monazite-type lanthanum vanadate by HSE -> computed direct gap E_g^dir 5.25 eV, computed band-gap energy (incl. SOC) 5.15 eV; vs observed: optical gap 3.4 eV (roughly, from a Tauc plot that assumes an indirect gap, at room temperature, by diffuse reflectance, on a polycrystal)
tetragonal TaCoGa₂ [P4/mmm] by r²SCAN -> bulk resistivity times mean free path along the axis where the product is largest 46.5 ×10⁻¹⁶ Ω m²
monoclinic HfTi₂Ni₃PdAs₄ [Pm] by r²SCAN -> average net Bader charge per Hf atom 1.73 e, average net Bader charge per Ti atom 1.42 e, average net Bader charge per Ni atom -0.16 e, average net Bader charge per Pd atom -0.48 e, average net Bader charge per As atom -0.91 e
BaRh2O6 [P-31m] by r²SCAN -> K/μ 2.72, speed of longitudinal sound waves 5.04 km/s, S-wave velocity V_S 2.50 km/s, Debye velocity 2.81 km/s, T_Debye 341 K, minimum lattice contribution to the thermal conductivity 0.93 W m⁻¹ K⁻¹
rhombohedral Cs₂RbAu₃Bi₂ [R3̄m] by r2SCAN+rVV10 -> average Bader volume per Cs atom 36.4 Å³, average Bader volume per Rb atom 33.7 Å³, average Bader volume per Au atom 31.6 Å³, average Bader volume per Bi atom 43.6 Å³
monoclinic Ti₈TaBi₂ [C2/m] by r²SCAN -> second-order elastic constant C46 20.8 GPa
monoclinic Sc₆Ge₂BiSe₃ [C2/m] by r²SCAN -> imaginary part of the interband dielectric function at 0.5 eV 1.8, imaginary part of the interband dielectric function at 0.75 eV 4.7, imaginary part of the interband dielectric function at 1 eV 9.4, imaginary part of the interband dielectric function at 1.25 eV 13, imaginary part of the interband dielectric function at 1.5 eV 14, imaginary part of the interband dielectric function at 2 eV 14
KCuP2S5 [P21/c] by r²SCAN -> size of the Cu NMR quadrupolar coupling C_Q 9.91 MHz, highest Cu NQR frequency 5.23 MHz
orthorhombic HfV₂B₄ [Immm] by r²SCAN -> size of the V NMR quadrupolar coupling C_Q 4.30 MHz, highest V NQR frequency 0.871 MHz
Ti2Ni4GaAl [P4/mmm] by r²SCAN -> shear modulus of elasticity 64.4 GPa, modulus of elasticity 173 GPa, lateral contraction ratio ν 0.34, ρ 7.12 g/cm^3, hydrostatic bulk modulus 183 GPa, universal elastic anisotropy index 1.5
cubic Au₃VTe₄ [P4̄3m] by r2SCAN+rVV10 -> Au 5d orbital occupancy per atom 9.6, occupied Au 5d band centre relative to the VBM -4.76 eV, V 3d orbital occupancy per atom 3.9, occupied V 3d band centre relative to the VBM -1.85 eV, Te 5s orbital occupancy per atom 1.9, occupied Te 5s band centre relative to the VBM -11.81 eV
tetragonal LiCuNp₂O₂Se₂ [P4̄m2], neptunium-237 Mössbauer spectra by r²SCAN -> isomer shift at Np nuclei (NpAl₂ standard) 24 mm/s
monoclinic Cs₅UO₆ [C2/m] by r²SCAN -> net spin magnetisation including spin-orbit coupling 0.61 μB per formula unit
Rb2GaSb2 [Pnma] by r2SCAN+rVV10 shifted to the HSE06 gap -> computed excess of the optical onset over the energy gap 0.09 eV, lowest photon energy with direct absorption coefficient α_dir ≥ 10 μm⁻¹ 1.98 eV, α_direct at λ = 589 nm 21 per μm, photovoltaic efficiency limit of a 0.5 μm film from direct optical transitions 29.9 %
ScHf2Ge2 [P4/mbm] by r²SCAN -> magnetization M 0.15 μB per atom
Zr2N2S [P63/mmc] by r²SCAN -> m_h* (ab plane) 0.57 mₑ, m*_h,∥c 0.41 mₑ